Calculated properties

| formula | space group | system | functional | remark | cell volume per atom [Å3/atom] | experiment |
|---|---|---|---|---|---|---|
| Cu2TiWO6 | R-3, rhombohedral | - | PET-MAD-S 1.6 (machine-learned potential) | - | 10.4 | - |
| RuCoSi2 | P4/mmm | - | PBEsol | - | 11.4 | - |
| Al3PAsSb | Cm, monoclinic | - | PET-OMat-S (machine-learned potential) | - | 24.6 | - |
| magnesium orthosilicate (Mg2SiO4) | I4/mmm, tetragonal | - | PBE+D3(BJ) | - | 9.1 | Mg2SiO4 (Pnma): volume 10.34 Å³/atom (diffraction) |
| CoMg2 | P-3m1 | - | PBE | - | 17.2 | - |
| Y3Sc2InN6 | Cm, monoclinic | -0.75% biaxial strain in the (010) plane | PBEsol | - | 12.8 | - |
| ordered HgSe0.5Te0.5 | R3m, rhombohedral | - | r²SCAN | - | 32.7 | - |
| CsBiRe2O8 | P-3m1 | - | r²SCAN | - | 21.9 | - |
| VFeCoGe | F-43m, cubic | -2.25% uniaxial strain along [111] | PBE | - | 11.8 | - |
| Fe2Co3Ni3 | P-4m2, tetragonal | - | MEAM (force field) | - | 11.3 | - |
| Pb2SnTiO6 | P4mm, tetragonal | -1.5% biaxial strain in the (001) plane | PBEsol | - | 13.1 | - |
| V3NbC3Si | Immm, orthorhombic | - | PBE | - | 11.2 | - |
| La2Mn2O7 | Fd-3m, cubic | - | SevenNet-l3i5 (machine-learned potential) | - | 12.8 | - |
| SnPb5C4Ge2 | P3m1 | at 1 GPa | MACE-MPA-0 (machine-learned potential) | - | 21.7 | - |
| Mg2ZnSi2 | P2/c, monoclinic | - | PBEsol | - | 18.7 | - |
| In8P7As | Cm | -3% biaxial strain in the (010) plane | GFN1-xTB (tight binding) | - | 25.9 | - |
| InBN2 | R3m, rhombohedral | - | PBEsol | - | 10.4 | - |
| WTiO4 | Cmmm, orthorhombic | -2% biaxial strain in the (010) plane | PET-OMat-S (machine-learned potential) | doubtful: it relaxed to a cell whose proportions differ from the given one's by over 8% | 11.2 | - |
| tetragonal lead titanate | P4mm, tetragonal | +0.8% uniaxial strain along [110] | PET-OMat-S+D3(BJ) (machine-learned potential) | - | 12.8 | unstrained PbTiO3 (P4mm): volume 12.62 Å³/atom (298 K, diffraction) |
| Cd3In | Pm-3m, cubic | - | PBE | - | 23.9 | - |
| Hf2CoGeSi3 | Cmcm | - | PBE | - | 15.8 | - |
| wurtzite ZnSe | P63mc | -0.8% uniaxial strain along [0001] | MACE-MPA-0 (machine-learned potential) | - | 23.7 | unstrained ZnSe (P63mc): volume 22.39 Å³/atom (diffraction) |
| Ta2WTiSi4 | Pmm2, orthorhombic | - | PBE | - | 15.5 | - |
| Zr3VC4 | Pm-3m | - | rev-vdW-DF2 | - | 12.0 | - |
| Hf2Zr3TiN6 | Cm, monoclinic | - | PBEsol | - | 11.3 | - |
| PbMgSSe | Pmm2 | - | PBE | - | 31.1 | - |
| AlB3N3As | Pmm2 | - | PBE+D3(BJ) | - | 17.5 | - |
| MoSSe | P-3m1, trigonal | - | r²SCAN+rVV10 | - | 19.4 | - |
| Er2Fe17C | C2/m | - | PBE | - | 12.9 | - |
| ordered Ge0.5Si0.5O2 | I-4m2, tetragonal | - | MACE-MPA-0 (machine-learned potential) | - | 9.8 | - |
| L12 FePt3 | Pm-3m, cubic | - | rSCAN | not the ground state | 14.7 | volume 14.42 Å³/atom (diffraction) |
| KScTi2O6 | I-42m | - | PBEsol | - | 10.8 | - |